Computed values

crystal  space group  case  measured  functional  V/N [Å³ per atom]
CBrN  Pmmn  -  -  rVV10  21.4
monoclinic Nb2CoIr3  C2/m  -  -  PET-OMat-S (machine-learned potential)  15.3
tetragonal ordered Ga0.8Al0.2P  I-4  -  -  GGA-PBEsol  20.2
rhombohedral As2Se3  R-3m  -  As2Se3 (P21/c): volume 25.93 Å³/atom (diffraction)  optPBE-vdW  24.4
orthorhombic Lu2Co2Al  Immm  -  -  HSE  17.3
cubic CoGaGe  F-43m  -  -  HSE  14.4
triclinic KCaI2Br  P1  -  -  PET-MAD-S 1.6+D3(BJ) (machine-learned potential)  41.0
trigonal InGa2Al3As6  P3m1  -  -  LDA  23.1
tetragonal LiAu2SbS4  I-4  -  -  r²SCAN  22.9
trigonal Cs2Mg2Si2O7  P-31m  -  -  B1WC  12.6
CoSn2  I4/mcm  +1.5% uniaxial strain along [110]  unstrained CoSn2 (I4/mcm): volume 18.42 Å³/atom (diffraction)  LDA  17.5
trigonal Sb3GaN4  P3m1  -  -  MACE-MPA-0 (machine-learned potential)  16.2
orthorhombic SrPtO3  Cmcm  -  -  HSE  12.3
chalcopyrite CuAlS2  -  -  volume 18.57 Å³/atom (diffraction)  PBEsol+U  18.1
orthorhombic TlInS  Cmcm  (001) plane strained biaxially by -0.8%  -  HSE  28.7
tetragonal Cu2CdGeTe4  I-42m  +1.6% [001] uniaxial strain  -  r²SCAN  28.8